formula	symmetry	system	measured	theory	result
CsNi(SeH)Se	P21/m	-	-	r2SCAN+rVV10	volume 26 A^3/atom
LaTeBr	P4/nmm	-	-	r2SCAN+rVV10	net magnetization 0.0 μ_B/atom
Zr2FeP2 (zirconium iron phosphide)	P-3m1	-	-	r2SCAN+rVV10	largest site-resolved magnetic moment 1.41 μB; μ0M 0.00 T; absolute spin polarisation at the Fermi level 0.0 %; energy of the lowest non-ferromagnetic order relative to the ferromagnetic state -126 meV per magnetic atom
MnMoO4 (manganese molybdate)	C2/m	-	MnMoO4 (α, C2/m): density 4.178 g/cm³ (from lattice constants)	r2SCAN+rVV10	volumetric mass density 5.83 g/cc; ΔE vs. competing phases 41 meV atom⁻¹; E_coh per atom 5.64 eV/atom; density of states at the Fermi energy 0.16 per eV per atom
CsCaCl3 (cesium calcium chloride)	R-3c	-	-	evGW0	theoretical band gap Eg 8.9 eV
Li3ZrZn4 intermetallic	I-42d	-	-	r²SCAN	net magnetization 0.0 μ_B/atom
LiGaO2	I-42d	-	LiGaO2 (Pna21): linear thermal expansion coefficient 13.6 10⁻⁶/K (along c, 293 to 1423 K, high-temperature X-ray powder diffraction)	PBEsol, quasi-harmonic to first order	orientationally averaged linear TEC α at room temperature (GGA-PBEsol) 9.7 ppm/°C; average αL (PBEsol, 300–1000 K) 12.6 ppm/°C; average Grüneisen parameter at room temperature (PBEsol) 0.90; (∂P/∂T)_V at room temperature from PBEsol 2.52 MPa/K
RbPb2Br5 (rubidium lead bromide)	I4/mcm	-	-	GGA-PBE	ΔEf -1.2 eV/atom
Mg7Si2O8(OH)6	P63	-	density 2.96 g/cm³ (phase A)	r²SCAN	volumetric mass density 2.98 g/cc; ΔE vs. competing phases -2 meV atom⁻¹; E_coh per atom 5.05 eV/atom
Cs2HgSn intermetallic	P-62m	-	-	r2SCAN+rVV10	volumetric mass density 5.01 g/cc; ΔE vs. competing phases 124 meV atom⁻¹; E_coh per atom 1.68 eV/atom; density of states at the Fermi energy 0.25 per eV per atom
ZrBrCl	P63mc	-	-	r2SCAN+rVV10	volumetric mass density 4.94 g/cc; ΔE vs. competing phases 10 meV atom⁻¹; E_coh per atom 4.69 eV/atom
trirutile cobalt antimonate	-	-	volume 11.14 Å³/atom (diffraction)	r²SCAN	volume 11 A^3/atom
FeOF	P213	-	FeOF (rutile, P42/mnm): density 4.56 g/cm³ (X-ray density, X-ray cell)	r2SCAN+U	volumetric mass density 4.95 g/cc
LTO La2NiO4	-	transition: Néel	Néel temperature 320 K (roughly, in a field of 1 T, by SQUID magnetometry, on a single crystal)	r2SCAN+U fit to orders, Monte Carlo	Néel temperature from energy mapping 174 K
Sc2Ir3Sn3 intermetallic	P63/mcm	-	-	GGA-PBE	volume 20 A^3/atom
CuCrTeSe	P3m1	-	-	r2SCAN+rVV10	largest site-resolved magnetic moment 3.13 μB; μ0M 0.45 T; absolute spin polarisation at the Fermi level 88 %; energy of the lowest non-ferromagnetic order relative to the ferromagnetic state 2 meV per magnetic atom